Simulation summary

## wurtzite zinc monoxide (P6₃mc, #186)
B3LYP results
elastic constant C33: 220 GPa
elastic constant C44: 44.7 GPa
elastic constant C66: 48.9 GPa
expt.: C33 = 210.9 GPa (single crystal), C44 = 42.47 GPa (single crystal, 300 K), C66 = 44.3 GPa (hexagonal, class 6mm)

## hexagonal AlC₃Nb₄ (P6₃/mmc, #194)
rev-vdW-DF2 results
elastic constant C33: 350 GPa
elastic constant C44: 164 GPa
elastic constant C66: 152 GPa

## chalcopyrite silver gallium disulfide (I4̄2d, #122)
OFR2 results
elastic constant C33: 81.9 GPa
elastic constant C44: 20.2 GPa
elastic constant C66: 32.7 GPa
expt.: C33 = 75.1 GPa (chalcopyrite), C44 = 24.1 GPa (chalcopyrite, Brillouin scattering), C66 = 30.8 GPa (tetragonal, single crystal, 298 K)

## FeCr2O4 (Fd-3m)
vdW-DF2 results
elastic constant C33: 203 GPa
elastic constant C44: 84.6 GPa
elastic constant C66: 84.6 GPa
expt.: C44 = 117 GPa (chromite, spinel, single crystal, 298 K)

## half-Heusler CoHfSb
PBE+D3 results
elastic constant C33: 296 GPa
elastic constant C44: 79.2 GPa
elastic constant C66: 79.2 GPa

## neighborite (sodium magnesium trifluoride)
r²SCAN+D4 results
elastic constant C33: 130 GPa
elastic constant C44: 42.0 GPa
elastic constant C66: 48.9 GPa

## orthorhombic OsB2 (Pmmn)
AM05 results
elastic constant C33: 820 GPa
elastic constant C44: 212 GPa
elastic constant C66: 201 GPa

## orthorhombic H₄Mg₁₀O₁₈Si₃ (Pnn2, #34)
rVV10 results
elastic constant C33: 264 GPa
elastic constant C44: 82.5 GPa
elastic constant C66: 81.4 GPa

## ureyite (CrNaO₆Si₂)
rev-vdW-DF2 results
elastic constant C33: 273 GPa
elastic constant C44: 66.4 GPa
elastic constant C66: 96.0 GPa

## cubic Laves phase Al₂Gd
rVV10 results
elastic constant C33: 167 GPa
elastic constant C44: 59.9 GPa
elastic constant C66: 59.9 GPa
expt.: C44 = 64.61 GPa (4 K, measured elastic constants)

## rock-salt sodium bromide (Fm3̄m, #225)
DFT-LDA results
elastic constant C33: 57.6 GPa
elastic constant C44: 10.2 GPa
elastic constant C66: 10.2 GPa
expt.: C44 = 9.7 GPa (rock-salt, single crystal, 293 K)

## B2 NiAl (Pm-3m)
GGA-PBEsol results
elastic constant C33: 227 GPa
elastic constant C44: 128 GPa
elastic constant C66: 128 GPa
expt.: C44 = 112.1 GPa (single crystal)

## Ba2YCu4O8 (Cmmm)
HSEsol results
elastic constant C33: 221 GPa
elastic constant C44: 6.9 GPa
elastic constant C66: 62.4 GPa

## beta-gallium sesquioxide (C2/m, #12)
optB86b-vdW results
elastic constant C33: 315 GPa
elastic constant C44: 50.0 GPa
elastic constant C66: 89.9 GPa

## zinc-blende cadmium monosulfide (F4̄3m, #216)
PBE+D3 results
elastic constant C33: 70.1 GPa
elastic constant C44: 24.3 GPa
elastic constant C66: 24.3 GPa

## cubic perovskite barium zirconium oxide
DFT-LDA results
elastic constant C33: 351 GPa
elastic constant C44: 88.0 GPa
elastic constant C66: 88.0 GPa

## AlB2-type scandium diboride
BEEF-vdW results
elastic constant C33: 374 GPa
elastic constant C44: 188 GPa
elastic constant C66: 225 GPa

## L12 NbRh₃
revPBE+D3 results
elastic constant C33: 452 GPa
elastic constant C44: 214 GPa
elastic constant C66: 214 GPa

## pyrite-type NiS2 (Pa-3)
GGA-PBE results
elastic constant C33: 152 GPa
elastic constant C44: 56.3 GPa
elastic constant C66: 56.3 GPa

## hexagonal holmium manganite (P6₃cm, #185)
PBE0 results
elastic constant C33: 347 GPa
elastic constant C44: 108 GPa
elastic constant C66: 62.6 GPa

## cubic perovskite potassium trifluoromanganate
r²SCAN+D3 results
elastic constant C33: 130 GPa
elastic constant C44: 25.2 GPa
elastic constant C66: 25.2 GPa
expt.: C44 = 25.6 GPa (perovskite, single crystal, 298 K, Brillouin light scattering)

## rock-salt TaC (Fm-3m)
optB88-vdW results
elastic constant C33: 724 GPa
elastic constant C44: 175 GPa
elastic constant C66: 175 GPa
expt.: C44 = 190 GPa (B1, single crystal, neutron data)

## tetragonal Cu₃SbSe₄ (I4̄2m, #121)
PBE0 results
elastic constant C33: 82.3 GPa
elastic constant C44: 36.3 GPa
elastic constant C66: 36.3 GPa

## spinel manganous ferrite (Fd3̄m, #227)
r²SCAN+D3 results
remark: D3 may have made this false
elastic constant C33: 228 GPa
elastic constant C44: 81.2 GPa
elastic constant C66: 81.2 GPa